DFT results

OFR2 predicts that monoclinic hafnium(IV) oxide (+1% axial strain in the [001] direction) has a calculated direct band gap of 4.158 eV. In the lab, unstrained HfO2 (monoclinic, P21/c) shows a smallest direct gap of 5.61 eV (powder, 300 K, diffuse reflectance).

LDA gives Cs$_2$AsF$_5$ (space group I4mm, tetragonal) a C33 of 35.09 GPa, a C44 of 8.26 GPa, a ν (Hill average) of 0.343, an isotropic aggregate V$_P$ of 2.724 km/s, a polycrystalline transverse sound velocity of 1.333 km/s and a θ$_D$ from the mean sound velocity of 163.2 K.

LDA gives gallium monoarsenide (space group P4$_2$/mnm, tetragonal) (remark: without LO-TO splitting) a maximum zone-center phonon frequency (no LO-TO splitting) of 289 1/cm. As measured, GaAs (F-43m) has a highest zone-centre phonon of 268.2 cm⁻¹ (far-infrared ellipsometry).

rVV10 gives WMo2S2Se4 (space group Cm) (+2.4% uniaxial strain along [010]) a volume per atom of 20.7 Å^3/atom.

PBEsol gives CdHg$_3$STe$_3$ (space group Amm2, orthorhombic) (+0.8% (001) biaxial strain) (remark: without LO-TO splitting) a maximum zone-center phonon frequency (no LO-TO splitting) of 219 1/cm.

GAM predicts that silver selenogallate (space group P$\bar{4}$m2, tetragonal) has a volume per atom of 27.5 Å^3/atom. Experimentally, AgGaSe2 (I-42d) has a volume of 24.42 Å³/atom (diffraction).

PBEsol predicts that TaRhIr$_2$ (space group P4/mmm, tetragonal) has a C13 of 239.5 GPa, a C33 of 531.4 GPa, a C44 of 254.9 GPa, an intraband plasma frequency ω$_p$ (isotropic average) of 5.445 eV, a free-carrier plasma energy in the ab plane of 5.564 eV and a c-axis Drude plasma frequency of 5.199 eV.

r²SCAN+rVV10 predicts that NiSnF$_6$ (space group R$\bar{3}$, rhombohedral) (at 5 GPa) has a magnetic moment of 0.25 μB per atom.

PBEsol predicts that B$_2$CTe (space group I$\bar{4}$2d, tetragonal) has an E$_{form}$ of 0.44 eV per atom.

PBEsol gives NbTiGe (space group P$\bar{6}$2m, hexagonal) a volume per atom of 16.1 Å^3/atom.

PBEsol gives Cs$_2$NaP (space group P6$_3$/mmc, hexagonal) a θ$_D$ from the mean sound velocity of 126.6 K.

PBEsol gives Hf3ZrO8 (space group P1) a total (electronic + ionic) dielectric constant of 18.8.

vdW-DF-cx predicts that CaCu (space group Cmcm) has a volume per atom of 22.9 Å^3/atom.

SevenNet-l3i5 (machine-learned potential) predicts that InGa2AlSb4 (space group P-42m) (-1% biaxial strain in the (001) plane) has an energy relative to the unstrained structure of 0.989 meV/atom and an average in-plane stress (tensile positive) of -0.499 GPa.

HSE06+BSE predicts that C$_3$H$_{12}$GaN (space group R3m, rhombohedral) has a ground-state direct-exciton binding energy of 2.050 eV, a first bright exciton energy E$_X$ of 4.953 eV and a refractive index at λ = 589 nm from the Bethe–Salpeter equation of 1.706.

rev-vdW-DF2 gives YSn (space group P2$_1$/m, monoclinic) an average DOS within approximately ±0.4 eV of the Fermi level of 0.570 states/eV per atom.

DD-RSH-CAM gives InGa5As6 (space group P31m) (+3% uniaxial strain along [11-20], other dimensions held) a calculated E$_g$ of 0.76 eV.

r²SCAN+D3(BJ) gives HfSnPtSe6 (space group R3) (at 1.5 GPa) (remark: without LO-TO splitting) a maximum zone-center phonon frequency (no LO-TO splitting) of 233 1/cm.

HSE06 predicts that Li2SrS2 (space group P-3m1) has a calculated E$_g$ of 4.22 eV.

EAM (force field) predicts that Zr$_2$Al (space group I4/mcm, tetragonal) (remark: doubtful: it relaxed to a cell whose proportions differ from the given one's by over 8%) has a volume per atom of 21.4 Å^3/atom.

r²SCAN predicts that LuScTiCo$_3$ (space group C2/m, monoclinic) (remark: doubtful) has a volume per atom of 15.4 Å^3/atom.

PBEsol predicts that Cu$_2$NiO$_2$ (space group P$\bar{3}$m1, trigonal) has a volume per atom of 9.6 Å^3/atom.

r²SCAN predicts that In2AlP3 (space group P-3m1) (-3% biaxial strain in the (0001) plane, other dimensions held) has a phonon-limited basal-plane resistivity at 300 K of 37.96 uOhm cm, a phonon-limited resistivity along the c axis at 300 K of 41.23 uOhm cm, an electron-phonon coupling parameter of 0.810 and a 300 K electron mean free path of 3.738 nm.

LDA gives Mg$_2$Hg$_3$Te$_5$ (space group I$\bar{4}$m2, tetragonal) a calculated E$_g$ of 0.37 eV.